First-principles data

Compound	Symmetry	Case	Method	Remark	Result	observed
Rb4KI5	#71	-	GGA-PBEsol	-	cell length a 5.118 Å; b lattice parameter 7.251 Å; unit-cell edge length c 25.62 Å; ρ 3.547 g/cc; average distance from each atom to its closest neighbor 3.597 Å	-
MgCdPbHgSe4	I-4	at 6 GPa	HSE	-	cell length a 6.068 Å; unit-cell edge length c 12.08 Å; ρ 6.426 g/cc; average distance from each atom to its closest neighbor 2.560 Å; shortest Se nearest-neighbour distance 2.489 Å; d_max from Se to its first coordination shell 2.845 Å	-
In3GaAs4	#139	at a pressure of 0.5 GPa	r²SCAN	-	cell length a 5.604 Å; unit-cell edge length c 11.17 Å; ρ 6.758 g/cc; average distance from each atom to its closest neighbor 2.738 Å; shortest Ga nearest-neighbour distance 2.644 Å; d_max from Ga to its first coordination shell 2.802 Å	-
BaTi2AlO6	#8	uniaxial [001] strain of -1%	r²SCAN	-	cell length a 9.142 Å; b lattice parameter 5.632 Å; unit-cell edge length c 5.258 Å; ρ 5.322 g/cc; average distance from each atom to its closest neighbor 1.971 Å; shortest Ba nearest-neighbour distance 2.427 Å	-
CaAg2SnS4	#121	-	HSE	-	cell length a 6.129 Å; unit-cell edge length c 11.03 Å; ρ 4.029 g/cc; average distance from each atom to its closest neighbor 2.486 Å	-
TaMoN	#129	-	r²SCAN	-	cell length a 3.081 Å; unit-cell edge length c 7.830 Å; ρ 13.00 g/cc; average distance from each atom to its closest neighbor 2.196 Å; shortest N nearest-neighbour distance 2.191 Å; d_max from N to its first coordination shell 2.269 Å	a = 3.081, c = 7.8 Å (Z phase, filled θ-CuTi type)
Ba2HfZrF12	#21	(100) biaxial strain, ε = +1.5%	HSE	-	cell length a 7.579 Å; b lattice parameter 11.54 Å; unit-cell edge length c 5.619 Å; ρ 5.219 g/cc; average distance from each atom to its closest neighbor 2.157 Å; shortest Zr nearest-neighbour distance 2.044 Å	-
K4AuCuAsP	#8	at a pressure of 1 GPa	HSE	-	cell length a 7.525 Å; b lattice parameter 9.828 Å; unit-cell edge length c 5.881 Å; ρ 3.993 g/cc; average distance from each atom to its closest neighbor 2.819 Å; shortest K nearest-neighbour distance 3.322 Å	-
A15 trichromium silicide	-	-	r²SCAN	-	cell length a 4.472 Å; ρ 6.833 g/cc; average distance from each atom to its closest neighbor 2.302 Å; shortest Cr nearest-neighbour distance 2.236 Å; d_max from Cr to its first coordination shell 2.739 Å	a = 4.555 Å (A15), density = 6.5 g/cm³ (A15)
HfTiCr4	#51	uniaxial [100] strain of -1.5%	r²SCAN	-	cell length a 4.839 Å; b lattice parameter 4.922 Å; unit-cell edge length c 6.989 Å; ρ 8.666 g/cc; average distance from each atom to its closest neighbor 2.565 Å; shortest Hf nearest-neighbour distance 2.861 Å	-
GaAl2B2Sb5	#160	at a pressure of 2 GPa	r²SCAN	-	cell length a 4.063 Å; unit-cell edge length c 101.1 Å; ρ 5.197 g/cc; average distance from each atom to its closest neighbor 2.435 Å; shortest B nearest-neighbour distance 2.263 Å; d_max from B to its first coordination shell 2.442 Å	-
Ni3P2	P4/mbm	at 6 GPa	r²SCAN	-	cell length a 5.621 Å; unit-cell edge length c 3.606 Å; ρ 6.940 g/cc; average distance from each atom to its closest neighbor 2.134 Å; average distance from the P site to its first coordination shell 2.077 Å	-
CaLu2O4	#227	-	r²SCAN	-	cell length a 9.456 Å; ρ 7.133 g/cc; average distance from each atom to its closest neighbor 2.246 Å	CaLu2O4 (CaFe2O4 type, Pnma): density = 8.09 g/cm³ (single crystal, X-ray diffraction)
Hf5TiRh8In2	P2/m	-2.4% biaxial strain in the (100) plane	r²SCAN	-	cell length a 8.079 Å; b lattice parameter 4.401 Å; unit-cell edge length c 7.860 Å; ρ 12.47 g/cc; average distance from each atom to its closest neighbor 2.646 Å; shortest In nearest-neighbour distance 2.748 Å	-
Hf2GeSiO8	#82	(001) biaxial strain, ε = +1.5%	r²SCAN	-	cell length a 4.851 Å; unit-cell edge length c 10.32 Å; ρ 8.011 g/cc; average distance from each atom to its closest neighbor 1.795 Å; shortest Si nearest-neighbour distance 1.668 Å; d_max from Si to its first coordination shell 1.668 Å	-
InAl3As2P2	P3m1	-1.5% uniaxial strain along [11-20]	HSE	-	cell length a 4.008 Å; unit-cell edge length c 13.21 Å; ρ 3.722 g/cc; average distance from each atom to its closest neighbor 2.414 Å; shortest P nearest-neighbour distance 2.365 Å; d_max from P to its first coordination shell 2.499 Å	-
ZnGa6Al	#123	at a pressure of 10 GPa	r²SCAN	doubtful: the k-mesh, or the interpolation on it, may be too coarse	cell length a 3.920 Å; unit-cell edge length c 7.869 Å	-
C14H4S12	P-1	-3% biaxial strain in the (001) plane	r2SCAN+D3(BJ)	-	cell length a 5.973 Å; b lattice parameter 6.191 Å; unit-cell edge length c 12.37 Å; ρ 2.107 g/cc; average distance from each atom to its closest neighbor 1.436 Å; shortest H nearest-neighbour distance 1.083 Å	-
NiSi2P3	#44	uniaxial [001] strain of -3%	r²SCAN	-	cell length a 3.546 Å; b lattice parameter 11.17 Å; unit-cell edge length c 5.127 Å; ρ 3.398 g/cc; average distance from each atom to its closest neighbor 2.195 Å; shortest Si nearest-neighbour distance 2.235 Å	NiSi2P3 (Imm2): a = 3.505, b = 11.071, c = 5.307 Å (X-ray diffraction, on the paper's own axes)
Sr2CoGe	#160	-	r²SCAN	-	cell length a 4.148 Å; unit-cell edge length c 24.82 Å; ρ 4.131 g/cc; average distance from each atom to its closest neighbor 2.788 Å; shortest Sr nearest-neighbour distance 3.181 Å; d_max from Sr to its first coordination shell 3.183 Å	-
Sc3C2Ge	#194	(11-20) biaxial strain, ε = -2.25%	GGA-PBEsol	-	cell length a 3.219 Å; unit-cell edge length c 19.30 Å; ρ 4.344 g/cc; average distance from each atom to its closest neighbor 2.342 Å; shortest Ge nearest-neighbour distance 2.940 Å; d_max from Ge to its first coordination shell 3.328 Å	-
Pt3In7	#229	-	r²SCAN	-	cell length a 9.517 Å; ρ 10.70 g/cc; average distance from each atom to its closest neighbor 2.796 Å	a = 9.432 Å (single crystal, 295 K, single-crystal X-ray diffraction)
CrFeIr2	#47	(001) biaxial strain, ε = +3%	GGA-PBEsol	doubtful	cell length a 2.729 Å; b lattice parameter 3.716 Å; unit-cell edge length c 5.248 Å; ρ 15.36 g/cc; average distance from each atom to its closest neighbor 2.624 Å; shortest Cr nearest-neighbour distance 2.624 Å	-
NiGe	P63/mmc	-	r²SCAN	-	cell length a 3.604 Å; unit-cell edge length c 4.888 Å; ρ 7.934 g/cc; average distance from each atom to its closest neighbor 2.413 Å	-
HfZr3Co4	#47	-	GGA-PBEsol	-	cell length a 3.127 Å; b lattice parameter 4.413 Å; unit-cell edge length c 8.884 Å; ρ 9.319 g/cc; average distance from each atom to its closest neighbor 2.689 Å	-
SrCaSCl2	P2/m	-	r2SCAN+rVV10	-	cell length a 7.259 Å; b lattice parameter 4.171 Å; unit-cell edge length c 9.431 Å; ρ 2.786 g/cc; average distance from each atom to its closest neighbor 2.794 Å; interaxial angle β in the conventional cell 105.7 degrees	-
LiMnSb	#129	-	GGA-PBEsol	not the ground state	cell length a 4.371 Å; unit-cell edge length c 6.536 Å; ρ 4.884 g/cc; average distance from each atom to its closest neighbor 2.709 Å	-
TaOsAgO6	#149	(0001) biaxial strain, ε = +2%	r²SCAN	-	cell length a 5.333 Å; unit-cell edge length c 4.703 Å; ρ 8.244 g/cc; average distance from each atom to its closest neighbor 2.009 Å; shortest Ag nearest-neighbour distance 2.388 Å; d_max from Ag to its first coordination shell 2.388 Å	-
RuFe2ZnC	#123	at a pressure of 10 GPa	GGA-PBEsol	-	cell length a 3.709 Å; unit-cell edge length c 3.923 Å; ρ 8.930 g/cc; average distance from each atom to its closest neighbor 2.029 Å; shortest C nearest-neighbour distance 1.854 Å; d_max from C to its first coordination shell 1.961 Å	-
NiCu	#5	-	GGA-PBEsol	-	cell length a 8.604 Å; b lattice parameter 4.956 Å; unit-cell edge length c 4.303 Å; ρ 9.402 g/cc; average distance from each atom to its closest neighbor 2.459 Å; interaxial angle β in the conventional cell 109.7 degrees	-
InAlWO6	#163	(11-20) biaxial strain, ε = +1.2%	r²SCAN	-	cell length a 5.026 Å; unit-cell edge length c 9.304 Å; ρ 6.953 g/cc; average distance from each atom to its closest neighbor 1.936 Å; shortest O nearest-neighbour distance 1.892 Å; d_max from O to its first coordination shell 1.930 Å	-
SnPt2S2Se4	#156	-	r2SCAN+D3(BJ)	-	cell length a 3.700 Å; unit-cell edge length c 16.57 Å; ρ 7.515 g/cc; average distance from each atom to its closest neighbor 2.526 Å; shortest S nearest-neighbour distance 2.433 Å; d_max from S to its first coordination shell 2.590 Å	-